Computed values

| Compound | Symmetry | System | measured | Method | Remark | Volume [Å³/atom] |
|---|---|---|---|---|---|---|
| Mn₃FeNi₂ | P4/mmm, #123 | - | - | MACE-MPA-0 (machine-learned potential) | - | 12.3 |
| TiSi4C4Sn | Cm | - | - | DFT (PBEsol) | - | 13.4 |
| LiAlSiGeO₆ | P2, #3 | +0.5% (010) biaxial strain | - | rigid-ion Morse (force field) | - | 14.0 |
| Li₅MnPt₆ | Immm, #71 | non-spin-polarized | - | DFT (PBEsol) | - | 13.2 |
| InSc3N4 | Imm2 | - | - | PET-MAD-S 1.6 (machine-learned potential) | - | 13.7 |
| Pt₂Si₃ | P6₃/mmc, #194 | +1% (101̄0) biaxial strain | - | DFT (PBEsol) | - | 15.9 |
| MnFe₃Co₂ | Pm, #6 | - | - | r2SCAN meta-GGA | - | 11.8 |
| germanium-III | - | - | volume = 20.45 Å³/atom (diffraction) | MACE-MPA-0 (machine-learned potential) | - | 22.0 |
| Ga7P5Sb2 | R3m | - | - | DFT (PBEsol) | - | 22.4 |
| Ge2BiSbTe6 | Cm | - | - | PET-MAD-S 1.6 (machine-learned potential) | - | 31.5 |
| RhPt₃Cu₂Al₃ | Pmm2, #25 | - | - | DFT (PBEsol) | - | 15.9 |
| cubic potassium tantalate | - | +0.5% (110) biaxial strain | unstrained KTaO3 (Pm-3m): volume = 12.69 Å³/atom (298 K, diffraction) | HSE06 hybrid DFT | - | 12.8 |
| CuC2N3 | Cmcm | - | - | PBEsol+D3 | - | 12.2 |
| Cd₅NiO₆ | P31m, #157 | - | - | SevenNet-l3i5 (machine-learned potential) | - | 16.3 |
| Pb₂SnZnS₄ | Pm, #6 | pressurized to 8 GPa | - | HSE06 hybrid DFT | - | 23.0 |
| LaCoAs | I41md | - | - | r2SCAN meta-GGA | doubtful: a missing or small moment may come from starting with too little spin, or none | 20.3 |